Simulation summary

Q: What does PBE+D3(BJ) give for Ga4Se3Te in P3m1 (+2.4% uniaxial strain along [11-20], other dimensions held)?
A: The hole effective mass (harmonic mean over directions) is 0.120 m₀, the E_strained − E_unstrained is 3.531 meV per atom and the axial stress under uniaxial loading (tensile positive) is 1.919 GPa.

Task: estimate the GGA-PBEsol result for CdMoTa2 in Fm-3m.
Answer: cell volume per atom 17.3 Å3/atom

Q: What does PBE+D3(BJ) give for MoSe8W3 in P-6m2 (-3% biaxial strain in the (0001) plane)?
A: The CBM effective mass is 0.40 m₀.

Q: What does PBE+D3(BJ) give for NbO2 in P6_3/mmc?
A: The theoretical density is 5.602 g cm⁻³, the mean nearest-neighbour (NN) spacing is 2.076 Å, the length of lattice vector a is 2.963 Å, the lattice parameter c is 9.741 Å and the O-site bond length averaged over the 3 nearest neighbours is 2.076 Å.
Experimentally, NbO2 (I41/a) has a density of 5.9 g/cm³ (X-ray).

Q: What does HSEsol give for Al2BiLaO6 in P4_2/mcm (remark: doubtful: the step to a band edge, which was taken from another method's bands, may not hold here)?
A: The theoretical smallest valence-to-conduction band gap at the same k-point is 4.258 eV.

Task: estimate the r²SCAN result for C6Hf5Zr in C2/m.
Answer: cell volume per atom 12.5 Å3/atom

Q: What does DFT-LDA give for FeMnNiPt in Pmmm (+6.75% shear strain between [100] and [010])?
A: The D(E) averaged from about 0.4 eV below to about 0.4 eV above E_F is 1.143 states/eV per atom, the largest on-site spin moment is 2.663 Bohr magnetons, the E_strained − E_unstrained is 28.76 meV per atom and the shear stress τ is 11.66 GPa.

Q: What does DFT-LDA give for O3SrTi in Pm-3m (at 20 GPa)?
A: The static relative permittivity is 105.3.
Experiment gives O3SrTi (Pm-3m) at ambient pressure a static permittivity of 300 (microwave).

Q: What does GGA-PBEsol give for AsCrK in P4/nmm?
A: The net spin moment is 0.00 μB per atom.

Task: estimate the r²SCAN result for C36 Co2Ta in P6_3/mmc (remark: doubtful: it includes the strain energy of another functional's geometry).
Answer: formation energy from the elements -0.09 eV atom⁻¹

Task: estimate the GGA-PBEsol result for MgO3Zn2 in Cmc2_1 (+1.6% uniaxial strain along [010]).
Answer: theoretical energy gap 1.20 eV
Experimentally, MgO3Zn2 (alloy, P63mc) has a band gap of 3.99 eV (film, optical transmission).

Q: What does r2SCAN+rVV10 give for Mo3NbTa3W in Cmm2 (+0.5% biaxial strain in the (001) plane)?
A: The D(E) averaged from about 0.2 eV below to about 0.2 eV above E_F is 0.700 states/eV per atom.

Q: What does HSEsol give for a sheet of Hf2SnS6?
A: The E_vac − E_VBM is 7.16 eV.

Task: estimate the LAK result for O4TiV in P-42_1m.
Answer: net spin moment 0.17 μB per atom

Q: What does GGA-PBEsol give for Au2Zn in Fd-3m?
A: The theoretical density is 13.64 g cm⁻³, the mean nearest-neighbour (NN) spacing is 2.860 Å, the length of lattice vector a is 7.648 Å and the Zn-site bond length averaged over the 16 nearest neighbours is 3.206 Å.

Q: What does PBE+D3(BJ) give for GaS in P-6m2 (+1.5% biaxial strain in the (0001) plane)?
A: The cell volume per atom is 21.8 Å3/atom.
Experiment gives unstrained GaS (P63/mmc) a volume of 21.57 Å³/atom (diffraction).